Simulation summary

| Formula | Space group | Case | Theory | Remark | Result | observed |
|---|---|---|---|---|---|---|
| Hf3Ti7Ga3Sb3 | P-62m | neutral Ga-on-Sb antisite, 32-atom cell, from the pure elements | TM | doubtful: it includes the strain energy of another functional's geometry | formation energy E_f 0.38 eV | - |
| Mg3Zn5O8 | Pm | neutral O vacancy (site 4 of 8), 32-atom cell | r2SCAN | - | average displacement of first-nearest-neighbor atoms away from the defect site -0.172 angstrom; largest displacement magnitude among host-lattice atoms 0.254 angstrom | - |
| Mg2SiO4 (magnesium orthosilicate) | #227 | copper at the silicon position, substitution level 1/8 | RS-DDH | - | calculated largest energy gap near the Fermi level 5.005 eV; calculated HOMO-LUMO gap 3.324 eV; total magnetic moment per cell 3 μ_B; highest spin magnetic moment among all atomic sites 1.172 μ_B | undoped Mg2SiO4 (forsterite, Pnma): band gap = 8.4 eV (single crystal) |
| PdAu8 | I4/mmm | (110) surface, 18.2 Å film | WC | doubtful: it includes the strain energy of another functional's geometry | surface energy 1.44 J/m2 | - |
| V-W compound V2W5 | - | (001) slab, approx. thickness: 14 Å, orientation: {310} (parent cubic basis), substitution: Mo for outermost W | PBEsol | - | work function φ 3.80 eV | - |
| HfGe2 (hafnium digermanide) | #180 | - | r2SCAN | - | mean atomic volume 17.6 Å³/atom | HfGe2 (Cmcm): volume = 18.03 Å³/atom (diffraction) |
| vanadium tin selenide V2Sn3Se10 | #12 | two-dimensional crystal, 1 layer thick | LDA | - | magnetization M 0.11 μB per atom | - |
| Ta-W-Mo compound Ta3W2Mo3 | #71 | (0 1 0) surface, 4.5 Å slab | r2SCAN | - | work function φ 4.60 eV | - |
| Ti-Nb compound Ti2Nb | #139 | (0 0 1) surface, 8.7 Å slab | PBEsol | - | calculated bandgap energy 0.00 eV | bulk Ti2Nb (phase not stated): band gap = 0 eV (a metal, no gap) |
| tantalum niobium oxide TaNbO5 | #5 | nitrogen at the oxygen position (site 2 of 6), doped with 5% nitrogen | TASK | - | calculated largest energy gap near the Fermi level 1.819 eV; calculated HOMO-LUMO gap 0.865 eV | - |
| Cs4HClBr2 | #10 | tellurium at the bromine position (site 2 of 2), substitution level 1/8 | PET-OMat-S+D3(BJ) (machine-learned potential) | - | substitutional energy 2.92 eV | - |
| cubic barium fluoride | #225 | neutral interstitial hydrogen atom, calculated in a cell of 24 atoms | LDA | - | total magnetic moment per cell 1 μ_B; highest spin magnetic moment among all atomic sites 0.608 μ_B | - |
| Mo4C3Si | #25 | neutral interstitial nitrogen atom, vs. pure elements, 32 atoms/cell | r2SCAN | - | formation energy E_f 1.73 eV | - |
| Ca4TiN4 | P-1 | Ta substituting for Ti, 1 in 4 | optB88-vdW | doubtful: it includes the strain energy of another functional's geometry | substitutional energy 0.80 eV | - |
| CaPtGe | P21/c | (001) surface, 3.5 Å film | HSE06 | - | electronic density of states near the Fermi level (within about 0.2 eV) 0.243 states/eV per atom | - |
| Hf2Zr4CN5 | #47 | - | PBEsol | - | electronic density of states near the Fermi level (within about 0.4 eV) 0.305 states/eV per atom | - |